CrTiCN (space group Cm, no. 8) (+2.4% shear strain between [001] and [010]) was studied in GGA-PBEsol, where its electronic DOS in a window of about ±0.4 eV centered on the Fermi energy equals 0.403 states/eV per atom, its maximum site-projected spin moment equals 1.716 Bohr magnetons, its strain energy per atom equals 3.137 meV atom⁻¹ and its shear stress component equals 4.675 GPa. wurtzite CdTe (space group P6_3mc, no. 186) was studied in Stillinger-Weber (force field), where its G_VRH equals 19.94 GPa, its VRH-averaged elastic modulus E equals 51.76 GPa, its C11 equals 70.58 GPa, its C12 equals 30.35 GPa, its C13 equals 26.95 GPa and its C33 equals 73.99 GPa. As measured, CdTe (F-43m) has a shear modulus of 14.2 GPa and a Young's modulus of 36.5 GPa (polycrystal, 298 K, hot-pressed). FeS2 (space group Pnnm, no. 58) (on the lattice of FeSe2) was studied in PET-OMat-S (machine-learned potential), where its lowest zone-centre optic mode frequency (negative when imaginary) equals 143.8 cm-1. SrAl2ZrO6 (space group R32) was studied in GGA-PBEsol, where its atomic volume equals 10.2 A^3/atom. Within SCAN, NaNbO3 (space group R3m) is found to have an atomic volume of 12.7 A^3/atom. Measurements on NaNbO3 (Pbcm) find a volume of 11.89 Å³/atom (diffraction). Ga3AlSb4 (space group Amm2, no. 38) was studied in SevenNet-l3i5 (machine-learned potential), where its energy relative to the ordered Pmm2 structure equals 0.159 meV atom⁻¹. Within GGA-PBEsol, Mg3ZnO4 (space group Cmmm, no. 65) is found to have an E_f of -2.42 eV per atom. Within MACE-MPA-0+D3(BJ) (machine-learned potential), Mg2Zn3O5 (space group I-4m2, no. 119) is found to have a lowest zone-centre optic mode frequency (negative when imaginary) of 94.43 cm-1. Within MACE-MPA-0 (machine-learned potential), Ti2MoCo (space group P4/mmm, no. 123) is found to have an E_f of -0.26 eV per atom. half-Heusler HfPtSn (on the lattice of TiPtSn) was studied in r²SCAN, where its εs equals 17.2. Mg4HfTiS8 (space group P2221) was studied in MACE-MPA-0+D3(BJ) (machine-learned potential), where its atomic volume equals 20.3 A^3/atom. Pt2GeSi (space group P21/m) was studied in GGA-PBE, where its average distance from the Pt site to its 10 nearest neighbors equals 2.737 Å.